DFT results

rock-salt ThN (Fm-3m) / LAK / ΔEf -1.63 eV per atom [lab value: formation enthalpy = -93.5 kcal/mol (single crystal, 298 K)]
CsSbSe2 (P2_1/c, no. 14) / LDA / ΔEf -0.71 eV per atom
A15 Cr3Ga (Pm-3n, no. 223) / BLYP / ΔEf 0.05 eV per atom [lab value: formation enthalpy = -47.1 kJ/mol (give or take 0.019, by high-temperature direct synthesis calorimetry)]
AgGaTe2 (I-42d) / LAK / ΔEf -0.39 eV per atom [lab value: formation enthalpy = -119.6 kJ/mol (298 K, EMF)]
RbOs2O6 (Fd-3m, no. 227) / RPBE / ΔEf -1.08 eV per atom
Rb2AgVS4 (Fddd, no. 70) / BLYP / ΔEf -1.08 eV per atom
bixbyite indium(III) oxide (Ia-3, no. 206) / r2SCAN+D4 / ΔEf -1.90 eV per atom [lab value: formation enthalpy = -925.8 kJ/mol (298 K, Kubaschewski thermochemical tables)]
zero-dimensional perovskite tetracesium lead hexabromide (R-3c, no. 167) / PBEsol / ΔEf -1.58 eV per atom
orpiment (arsenic(III) sulfide) (P2_1/c, no. 14) / HSEsol / ΔEf -0.16 eV per atom [lab value: formation enthalpy = -0.184 eV/atom (orpiment, single crystal, 298 K)]
NaYbP2S6 (P-1, no. 2) / revPBE+D3 / ΔEf -0.88 eV per atom
cubic BaSnO3 (Pm-3m) / revPBE+D3 / ΔEf -2.23 eV per atom
rhodochrosite (manganese carbonate) / HSE06 / ΔEf -1.75 eV per atom [lab value: formation enthalpy = -213.9 kcal/mol (crystalline)]